DFT results

DFT (r2SCAN) run on orthorhombic cesium zinc tin selenide Cs2ZnSn3Se8 in #19 finished: atomisation energy per atom = 3.15 eV atom⁻¹
r2SCANh run on AlB2-type titanium diboride in #191 finished: G (polycrystalline average) = 274 GPa, isotropic Young's modulus = 614 GPa, orientation-averaged Poisson's ratio = 0.119, elastic constant C11 = 695 GPa, elastic constant C12 = 70.6 GPa, elastic constant C13 = 108 GPa [expt.: shear modulus = 241 GPa (ceramic, ultrasonic velocity), Young's modulus = 570 GPa (ceramic, commercial tile, manufacturer's static value), Poisson's ratio = 0.11 (298 K), C11 = 690 GPa (hexagonal, single crystal, 298 K), C12 = 49 GPa (by resonant ultrasound spectroscopy, on a single crystal), C13 = 101 GPa (hexagonal)]
vdW-DF3-opt2 run on orthorhombic potassium thioantimonate finished: theoretical smallest direct band-gap energy E_g,dir = 2.03 eV
optB86b-vdW run on rock-salt CoO in Fm-3m (remark: the mean of the levels into which its lower symmetry splits it) finished: TO(Γ) frequency = 364 cm-1 [expt.: zone-centre TO phonon = 349 cm⁻¹ (infrared)]
r2SCAN+D3 run on rhombohedral Al3H6KO14S2 in #166 finished: elastic constant C33 = 78.0 GPa, elastic constant C44 = 50.4 GPa, elastic constant C66 = 74.4 GPa
HSE06+D3 run on rock salt zirconium carbide finished: G (polycrystalline average) = 195 GPa, isotropic Young's modulus = 464 GPa, orientation-averaged Poisson's ratio = 0.193, elastic constant C11 = 546 GPa, elastic constant C12 = 105 GPa, elastic constant C13 = 105 GPa [expt.: shear modulus = 162 GPa (298 K), Young's modulus = 380 GPa (face-centred cubic, 293 K), Poisson's ratio = 0.196, C11 = 472 GPa (rock salt, single crystal), C12 = 98.7 GPa (cubic, single crystal, 298 K)]
HSE06+D3 run on tetragonal AuBr3Cs perovskite in #139 finished: unit cell dimension a = 7.674 angstrom, cell parameter along the c axis = 11.280 angstrom [expt.: a = 7.787 Å (tetragonal distorted perovskite, single crystal, 298 K, single-crystal X-ray diffraction)]
BEEF-vdW run on aluminum arsenide finished: V/N = 23.6 Å³/atom [expt.: volume = 22.67 Å³/atom (diffraction)]
vdW-DF3-opt2 run on B20 AlPt finished: V/N = 14.6 Å³/atom
r2SCAN+D3 run on forsterite (Mg2SiO4) in Pnma finished: elastic constant C33 = 343 GPa, elastic constant C44 = 86.8 GPa, elastic constant C66 = 73.2 GPa
B3LYP run on hambergite (BBe2HO4) finished: theoretical smallest direct band-gap energy E_g,dir = 7.90 eV
revPBE+D3 run on normal spinel magnesium aluminate finished: electronic contribution to the dielectric constant = 3.06 [expt.: electronic permittivity = 3 (square of refractive index)]
HSEsol run on A15 V3Sn in Pm-3n finished: unit cell dimension a = 5.023 angstrom [expt.: a = 4.96 Å (beta-W type, polycrystal, X-ray diffraction)]
hybrid DFT (HSE06) run on beta-ruthenium tetraphosphide finished: theoretical smallest direct band-gap energy E_g,dir = 2.17 eV [expt.: band gap = 0.64 eV (h, triclinic, powder, 400 to 550 K, thermal gap, twice the resistivity activation energy, resistivity vs temperature)]
rev-vdW-DF2 run on Cu3PS4 in Pmn21 finished: ΔH_f = -0.32 eV atom⁻¹
revPBE run on B2 HoRh finished: V/N = 20.2 Å³/atom [expt.: volume = 19.44 Å³/atom (diffraction)]